MACE-MPA-0 (machine-learned potential) gives InAlO3 in No. 12 a volume per atom of 12 Å³/atom.

PBEsol gives NaAgLi2H8N4 in No. 5 (+3.6% uniaxial strain along [001]) a volume per atom of 10 Å³/atom.

PBEsol gives TiTa8AlC6 in No. 187 (+1.2% biaxial strain in the (0001) plane) a volume per atom of 13 Å³/atom.

vdW-DF-cx predicts that LaIr3 in No. 166 has a volume per atom of 18 Å³/atom.

MACE-MPA-0 (machine-learned potential) predicts that CoFeB in No. 46 (+1.6% biaxial strain in the (001) plane) has a volume per atom of 9 Å³/atom.

Measurements on CsPbCl3 (Pm-3m) find a volume of 35.22 Å³/atom (diffraction). PBEsol predicts that cubic cesium lead chloride has a volume per atom of 35 Å³/atom.

LDA gives Cd3Mg4O7 in No. 44 (+0.5% uniaxial strain along [010]) a volume per atom of 13 Å³/atom.

PET-MAD-S 1.6 (machine-learned potential) predicts that B32 LiCd has a volume per atom of 19 Å³/atom.

PBE predicts that LiHTa2O6 in No. 146 has a volume per atom of 12 Å³/atom.

SevenNet-l3i5 (machine-learned potential) gives Hf2TaTiO8 in No. 25 a volume per atom of 11 Å³/atom.

rigid-ion Morse (force field) predicts that Ba2TiSnO6 in Amm2 (remark: doubtful) has a volume per atom of 13 Å³/atom.

When unstrained HgIn2Se4 (I-4) is measured, the volume is 28.00 Å³/atom (diffraction). PET-MAD-S 1.6 (machine-learned potential) gives HgIn2Se4 in I-4 (+0.75% biaxial strain in the (001) plane) a volume per atom of 30 Å³/atom.

r²SCAN gives ZrTi3Si4 in Pm (at 4 GPa) a volume per atom of 15 Å³/atom.

PBE gives Ru4Ir in No. 164 (-0.5% uniaxial strain along [0001]) a volume per atom of 14 Å³/atom.

PET-OMat-S (machine-learned potential) gives VTaO4 in No. 65 (-0.5% biaxial strain in the (100) plane) a volume per atom of 11 Å³/atom.

PET-OMAD-S (machine-learned potential) gives SnSi3C4 in P3m1 a volume per atom of 12 Å³/atom.

PBEsol predicts that YCoTeSe in No. 156 has a volume per atom of 21 Å³/atom.

r²SCAN gives HfZr3O8 in No. 38 (-2% biaxial strain in the (001) plane) a volume per atom of 11 Å³/atom.

PBE gives SnSi2O6 in No. 21 (at 2.5 GPa) a volume per atom of 16 Å³/atom.

Measurements on SiO2 (P6222) find a volume of 13.23 Å³/atom (diffraction). PBE predicts that silica (SiO2) in No. 180 has a volume per atom of 14 Å³/atom.

PBEsol predicts that LiPtIn2 in No. 225 has a volume per atom of 17 Å³/atom.

PBEsol predicts that cadmium indium selenide (CdIn2Se4) in No. 111 (-1.2% uniaxial strain along [100]) has a volume per atom of 28 Å³/atom.

MACE-MPA-0 (machine-learned potential) gives V3Co2NiSi3 in P3m1 a volume per atom of 14 Å³/atom.

RPBE gives B2 cobalt aluminide in No. 221 a volume per atom of 12 Å³/atom.

PET-MAD-S 1.6 (machine-learned potential) predicts that TeMoO6 in No. 123 has a volume per atom of 14 Å³/atom.

PBE predicts that K2TaNbO6 in No. 99 (+1.6% biaxial strain in the (001) plane) has a volume per atom of 13 Å³/atom.

MACE-MPA-0 (machine-learned potential) predicts that RuCuGa4 in No. 47 has a volume per atom of 16 Å³/atom.

PBEsol gives LiSbS2 in No. 123 a volume per atom of 19 Å³/atom.

MEAM (force field) predicts that FeCoNi in I4mm (at 16 GPa) has a volume per atom of 11 Å³/atom.

r²SCAN gives barium iron tantalate (Ba2FeTaO6) in No. 123 (remark: not the ground state) a volume per atom of 13 Å³/atom.

LDA gives PZT 50/50 (Pb2ZrTiO6) in No. 25 (+0.75% biaxial strain in the (010) plane) a volume per atom of 13 Å³/atom.

PET-OMat-S (machine-learned potential) predicts that PbTaTe3 in No. 194 has a volume per atom of 30 Å³/atom.